DFT results

We ran HSE06 on ordered Mg0.4Cd0.6O [#44] and found that its computed band gap Eg is 1.91 eV. When InAl3N3As [#156] is calculated with r2SCAN+D4, the computed band gap Eg is 0.00 eV. We ran HSE06 on BaAgI2Br [#5] and found that its computed band gap Eg is 3.91 eV. We ran HSE06 on Mg3BN3 [#194] ((10-10) biaxial strain, ε∥ = +1.6%, ε⊥ = 0) and found that its computed band gap Eg is 2.56 eV. When Au4Ge4BiSb3 [#156] is calculated with HSE06, the computed band gap Eg is 0.00 eV. We ran HSE12 on TaNbC2 [R3m] and found that its computed band gap Eg is 0.00 eV. We ran HISS on KAu2P2 [I4/mmm] (on the lattice of KRh2P2) and found that its computed band gap Eg is 0.00 eV. We ran PBEsol on ScIr2Ga [Fm-3m] (+2% biaxial strain in the (110) plane, other dimensions held) and found that its computed band gap Eg is 0.00 eV. When ordered In0.5Al0.5P0.5As0.5 [#25] is calculated with HSE06, the computed band gap Eg is 1.64 eV. When Ti2CoIr3 [R-3m] is calculated with HSE06, the computed band gap Eg is 0.00 eV. We ran MS-B86bl on Lu3Pd6Ag2Au [#12] and found that its computed band gap Eg is 0.00 eV. We ran r2SCAN+rVV10 on Al4CS4 [#36] and found that its computed band gap Eg is 2.94 eV. When LiZnAsO4 [#82] (same cell size and shape as LiZnPO4) is calculated with M06, the computed band gap Eg is 6.20 eV. In experiments on unstrained GaAs (zincblende, F-43m), the band gap is 1.42 eV (297 K, earlier measurement quoted from literature). When GaAs [#136] ((001) biaxial strain, ε∥ = +3.6%, ε⊥ = 0) is calculated with GW (G₀W₀@HSE06), the computed band gap Eg is 1.03 eV. We ran HSE06 on TiAuAl [#216] and found that its computed band gap Eg is 1.10 eV. We ran HSE06 on Y2Pt2Cu [#71] and found that its computed band gap Eg is 0.00 eV.